HSE06 hybrid DFT run on InGaN2 (R-3m), +0.8% biaxial strain in the (10-10) plane finished: theoretical E_g^dir = 1.739 eV; vs experimental value: In0.5Ga0.5N (alloy, wurtzite, P63mc): band gap 1.75 eV (film, 295 K, optical absorption)
HSE06 hybrid DFT run on tetragonal Sc2ZnGeN4 (I-4), (110) plane strained biaxially by +0.8% finished: theoretical E_g^dir = 4.123 eV
evGW@r2SCAN run on monoclinic K5AuI4 (C2/m) finished: theoretical E_g^dir = 6.290 eV
DD-r2SCANH run on tetragonal LaLuV2O8 (I-4m2), (001) plane strained biaxially by +1% finished: theoretical E_g^dir = 5.598 eV
HISS run on orthorhombic ordered Mg0.25Cd0.75Te (Pmm2), sheared by +3.6% between the [001] and [010] axes finished: theoretical E_g^dir = 2.201 eV, ΔE vs. the undeformed cell = 2.966 meV/atom, shear component of the stress tensor = 0.766 GPa
r2SCAN+SOC run on rhombohedral NiCrF6 (R-3), with the lattice vectors of NiMoF6 finished: theoretical E_g^dir = 0.574 eV
HSE06 hybrid DFT run on LiAgAl2Se3Te (P1) finished: theoretical E_g^dir = 2.948 eV
DD-r2SCANH run on BaSnHgO2Cl2 (Cm), on the lattice of SnPbHgO2Cl2 finished: theoretical E_g^dir = 4.308 eV
HSE06 hybrid DFT run on InAl3Sb4 (P3m1), +3% biaxial strain in the (11-20) plane, other dimensions held finished: theoretical E_g^dir = 0.906 eV, ΔE vs. the undeformed cell = 20.82 meV/atom, mean biaxial stress (tension positive) = 3.398 GPa
HISS run on trigonal Ga3Al2BP6 (P3m1), with the lattice vectors of Ga3Al2BAs6 finished: theoretical E_g^dir = 1.686 eV
HSE06 hybrid DFT run on rhombohedral mercury sulfide (R3m) finished: theoretical E_g^dir = 0.439 eV; vs experimental value: HgS (α (cinnabar, hexagonal), P3121): band gap 2.0 eV
r2SCAN+rVV10 run on hexagonal ordered Ge0.5Si0.5C (P-6m2) finished: theoretical E_g^dir = 1.857 eV
DFT-LDA run on monoclinic ordered CsK1.5Na0.5H2F (C2), ε_biax = +1.5% in the (001) plane, all other strains zero finished: theoretical E_g^dir = 2.805 eV
HSE06 hybrid DFT run on rhombohedral ordered Mg0.2Zn0.8S0.2Se0.8 (R3m), under 3 GPa pressure finished: theoretical E_g^dir = 2.757 eV
LAK run on orthorhombic ordered Mg0.5Zn0.5O (Pmmn), ε_biax = +3% in the (100) plane, all other strains zero finished: theoretical E_g^dir = 3.370 eV; vs experimental value: Mg0.5Zn0.5O (alloy, P63mc): band gap 4.5 eV (film)
DD-RSH-CAM run on chalcopyrite copper gallium diselenide, uniaxially strained by -0.8% along [100] finished: theoretical E_g^dir = 1.787 eV; vs experimental value: unstrained CuGaSe2 (chalcopyrite, I-42d): band gap 1.67 eV
HSE06 hybrid DFT run on tetragonal Sr2HfSe4 (I4/mmm) finished: theoretical E_g^dir = 1.246 eV, orientationally averaged effective hole mass (harmonic average) = 0.618 m_0
HSE06 hybrid DFT run on Ag2ZnCl4 (I-42m) finished: theoretical E_g^dir = 3.929 eV, orientationally averaged effective hole mass (harmonic average) = 1.229 m_0
HSE03 run on orthorhombic ordered Ga0.25In0.75P (Pmn21) finished: theoretical E_g^dir = 1.494 eV; vs experimental value: Ga0.25In0.75P (P63mc): band gap 1.6 eV (nanostructure, 10 K, photoluminescence assigned to band-to-band emission)
r2SCAN meta-GGA run on monoclinic tellurium dioxide (C2) (remark: doubtful: it relaxed to a cell whose proportions differ from the given one's by over 8%) finished: theoretical E_g^dir = 3.524 eV; vs experimental value: TeO2 (alpha-TeO2 (paratellurite), P41212): smallest direct gap 3.79 eV (powder, diffuse reflectance spectroscopy)
HSE12 run on cubic SnSTe (F-43m) (remark: doubtful) finished: theoretical E_g^dir = 0.683 eV
WC run on perovskite lanthanum yttrium oxide, (001) plane strained biaxially by +2.4% finished: theoretical E_g^dir = 4.374 eV
AM05 run on vacancy-ordered double perovskite cesium hexabromoplatinate (Fm-3m) finished: theoretical E_g^dir = 1.239 eV; vs experimental value: optical gap 1.88 eV (powder)
DFT (PBEsol) run on trigonal SrAl2C2 (P-3m1) finished: theoretical E_g^dir = 1.267 eV
PBEsol+D3(BJ) run on rhombohedral ordered In0.25Al0.75P0.25Sb0.75 (R3m) finished: theoretical E_g^dir = 0.334 eV
TASK run on monoclinic SbSeCl (C2/m), (100) plane strained biaxially by +3% finished: theoretical E_g^dir = 2.159 eV
SOGGA11 run on monoclinic calcium peroxide (C2/c), +3% [010] uniaxial strain, lateral dimensions fixed finished: theoretical E_g^dir = 3.405 eV
r2SCAN+rVV10 run on monoclinic SnHf2S2Se4 (C2) finished: theoretical E_g^dir = 0.819 eV
HSE06 hybrid DFT run on rhombohedral ScBiS3 (R3c), uniaxially strained by -1.6% along [1-100] finished: theoretical E_g^dir = 2.429 eV, ΔE vs. the undeformed cell = 1.255 meV/atom, tension-positive uniaxial stress = -1.064 GPa
HSE06 hybrid DFT run on monoclinic InGaB2As3Sb (Cm) (remark: doubtful) finished: theoretical E_g^dir = 0.339 eV
DFT-LDA run on ZrRhBi (F-43m), -2% biaxial strain in the (001) plane finished: theoretical E_g^dir = 1.075 eV
DFT-LDA run on B3 magnesium selenide, (001) plane strained biaxially by +1.6% finished: theoretical E_g^dir = 2.283 eV; vs experimental value: unstrained MgSe (zincblende, F-43m): band gap 4.0 eV